Computed values

Formula	Space group	Case	Theory	Remark	Result	measured
Heusler MnRu<sub>2</sub>Sb	-	-	DFT (PBEsol)	-	lattice constant a 6.161 Å; ρ<sub>calc</sub> 10.76 g/cm3; mean distance to the closest neighbouring atom 2.668 Å; average distance from Sb to its 8 nearest neighbors 2.668 Å	a = 6.2 Å (powder)
Cd<sub>2</sub>Ge<sub>2</sub>PAs<sub>3</sub>	C2, monoclinic	-	DFT (PBEsol)	-	lattice constant a 12.60 Å; b lattice parameter 5.912 Å; c lattice constant 5.869 Å; ρ<sub>calc</sub> 5.347 g/cm3; mean distance to the closest neighbouring atom 2.434 Å; ∠(a, c) of the conventional cell 117.2 degrees	-
BaCo<sub>2</sub>S<sub>3</sub> (barium cobalt sulfide)	Cmcm, orthorhombic	N-on-S substitution (4-fold site), 1 in 12	DFT (r2SCAN)	-	lattice constant a 8.623 Å; b lattice parameter 11.20 Å; c lattice constant 5.213 Å; average bond length at the dopant site (4 nearest neighbors) 1.839 Å; per-atom volume change ΔV/V<sub>0</sub> -3.501 %	-
delta-WC	-	-	DFT (r2SCAN)	-	lattice constant a 2.912 Å; c lattice constant 2.836 Å	a = 2.903, c = 2.837 Å
intermetallic Ti<sub>2</sub>Pt<sub>9</sub>Pd	P4/mmm, tetragonal	Ni-on-Pt substitution (site 2 of 4), 1 in 18	DFT (r2SCAN)	-	lattice constant a 3.896 Å; c lattice constant 11.80 Å; average bond length at the dopant site (12 nearest neighbors) 2.738 Å; per-atom volume change ΔV/V<sub>0</sub> -1.129 %	-
NaAgF<sub>6</sub> (sodium silver fluoride)	R-3, rhombohedral	Mg-on-Na substitution, 1 in 4	DFT (r2SCAN)	-	lattice constant a 5.032 Å; c lattice constant 14.32 Å; average bond length at the dopant site (6 nearest neighbors) 2.017 Å; per-atom volume change ΔV/V<sub>0</sub> -3.441 %	-
Na<sub>2</sub>PdS<sub>2</sub> (sodium palladium sulfide)	Cmc2<sub>1</sub>, orthorhombic	Ca-on-Na substitution (7-fold site), 1 in 12	DFT (r2SCAN)	-	lattice constant a 3.578 Å; b lattice parameter 10.24 Å; c lattice constant 10.93 Å; average bond length at the dopant site (7 nearest neighbors) 2.884 Å; per-atom volume change ΔV/V<sub>0</sub> 0.462 %	-
karrooite (MgTi<sub>2</sub>O<sub>5</sub>)	-	Ir-on-Ti substitution, 1 in 12	hybrid DFT (HSE06)	-	lattice constant a 3.732 Å; b lattice parameter 9.712 Å; c lattice constant 10.01 Å; average bond length at the dopant site (6 nearest neighbors) 1.997 Å; per-atom volume change ΔV/V<sub>0</sub> 0.557 %	-
Hf<sub>2</sub>Ti<sub>5</sub>N<sub>7</sub> (hafnium titanium nitride)	R-3m, rhombohedral	P-on-N substitution (site 4 of 4), 14.3% P	DFT (r2SCAN)	-	lattice constant a 3.112 Å; c lattice constant 54.58 Å; average bond length at the dopant site (6 nearest neighbors) 2.520 Å; per-atom volume change ΔV/V<sub>0</sub> 7.841 %	-
Zr<sub>2</sub>Ti<sub>2</sub>VN<sub>5</sub> (zirconium titanium vanadium nitride)	R3m, rhombohedral	-	DFT (PBEsol)	-	lattice constant a 3.063 Å; c lattice constant 37.33 Å	-
TlHCl<sub>2</sub>	P2<sub>1</sub>/m, monoclinic	In-on-Tl substitution, 1 in 8	r2SCAN+rVV10	-	lattice constant a 4.771 Å; b lattice parameter 4.504 Å; c lattice constant 9.260 Å; average bond length at the dopant site (9 nearest neighbors) 3.294 Å; per-atom volume change ΔV/V<sub>0</sub> -0.483 %	-
BaPd2Ge	P63/mmc	-	DFT (r2SCAN)	-	lattice constant a 4.417 Å; c lattice constant 11.13 Å	-
InGaSb<sub>2</sub> (indium gallium antimonide)	Pmn2<sub>1</sub>, orthorhombic	-	DFT (r2SCAN)	-	lattice constant a 4.482 Å; b lattice parameter 17.94 Å; c lattice constant 6.348 Å; ρ<sub>calc</sub> 5.571 g/cm3; mean distance to the closest neighbouring atom 2.701 Å; minimum atomic pair distance r<sub>min</sub> 2.654 Å	-
InAuCuBi	P3m1	-	DFT (r2SCAN)	-	lattice constant a 4.355 Å; c lattice constant 5.323 Å; ρ<sub>calc</sub> 11.10 g/cm3; mean distance to the closest neighbouring atom 2.692 Å; minimum atomic pair distance r<sub>min</sub> 2.593 Å	-
Hf2VC3	I4/mmm	P substituting for C (next to 2 Hf and 4 V), 1 in 15	DFT (r2SCAN)	-	lattice constant a 3.230 Å; c lattice constant 13.59 Å; average bond length at the dopant site (6 nearest neighbors) 2.478 Å; per-atom volume change ΔV/V<sub>0</sub> 3.698 %	-
Ge<sub>3</sub>Si	Cm, monoclinic	-	DFT (r2SCAN)	doubtful: a label or description may not fit the structure that was computed	lattice constant a 6.870 Å; b lattice parameter 3.967 Å; c lattice constant 25.98 Å	-